DFT results

| Crystal | Space group | Case | Functional | Remark | Theoretical band gap [eV] | experimental value |
|---|---|---|---|---|---|---|
| Au2 Ga1 Zr3 | P4/mmm | - | HSE03+SOC | - | 0.00 | - |
| cubic MgO2 | - | -2% (001) biaxial strain | GW (G₀W₀@HSE06) | - | 8.50 | MgO2 (Pa-3): optical gap = 4.41 eV (nanostructure, UV-Vis absorption) |
| Hg2 Se3 Te1 Zn2 | Cm | -1.2% (001) biaxial strain | HSE06 | - | 0.72 | - |
| Pt6Ge2Si | P-62m | - | HSE06 | - | 0.00 | - |
| Al5 Ir1 Rh4 | P4/m | - | HSE12s+SOC | - | 0.00 | - |
| Cu1 Mg1 Ti1 Zn1 | F-43m | +2% (110) biaxial strain | OFR2 | - | 0.00 | - |
| Al2 Co1 Cu1 Ni1 | P3m1 | [0001], [1-100] shear strain component = +1.5% | PBEsol | - | 0.00 | - |
| Al1 As2 B3 P2 | R3m | - | TASK | - | 0.00 | - |
| Ag2 Al1 Lu3 | P-3m1 | - | r2SCAN | - | 0.00 | - |
| YCuSi | P-6m2 | - | r2SCAN | doubtful: it relaxed to a cell whose proportions differ from the given one's by over 8% | 0.00 | - |
| Ag2 Al3 Ti1 | Pm | keeping the TiCu2Al3 lattice | r2SCAN+SOC | - | 0.00 | - |
| orthorhombic perovskite SrZrO3 | Pnma | +1% (001) biaxial strain | r2SCAN | - | 4.22 | - |
| alpha-SnS | Pnma | -1% (100) biaxial strain | SCAN+rVV10 | - | 0.99 | unstrained SnS (orthorhombic, Pnma): band gap = 1.08 eV (single crystal, 300 K, indirect, optical absorption) |
| As1 In3 N1 Sb1 | P3m1 | -1% uniaxial strain parallel to [1-100] | HSE06 | - | 0.00 | - |
| K2HOCl | P21/m | - | HSE06 | - | 5.51 | - |
| Te2 W1 | R3m | - | LDA | - | 0.83 | Te2 W1 (1T' monolayer, Pmn21): band gap = 0.06 eV (monolayer, film, doped, ARPES) |
| Ag2 Al2 S1 Se2 Te1 | C2 | - | B1WC | - | 2.22 | - |
| Ba2SrCaO4 | P2/m | +3.6% shear strain between [100] and [010] | DD-r2SCANH | - | 4.83 | - |
| Cs2 F5 Mo1 O1 | I4mm | -1.2% (001) biaxial strain | LDA | - | 0.84 | - |
| Nb1 W1 | Cmmm | - | MS-B86bl | - | 0.00 | - |
| F1 H2 K2 Na1 | Cm | under biaxial strain of +2.4% in the (001) plane, other dimensions fixed | DD-RSH-CAM | - | 6.38 | - |
| Pd3 W1 | I4/mmm | - | r2SCAN+SOC | - | 0.00 | - |
| Al2 Ca1 Mg2 N4 | Cm | - | evGW0@r2SCAN | - | 3.73 | - |
| Be4 O1 S3 | P-43m | - | PBEsol | - | 2.32 | - |